ZrGa2 (Cmmm)
functional: r2SCAN
V/N: 17.7 Å^3/atom
lab value: volume = 17.69 Å³/atom (diffraction)

ErAu3 (Pmmn)
functional: r2SCAN
V/N: 19.3 Å^3/atom

Mg3Rh2Pd2Pb (P4/mmm)
functional: r2SCAN
V/N: 16.2 Å^3/atom

BaMgSiO4 (P6_3)
functional: r2SCAN
V/N: 15.0 Å^3/atom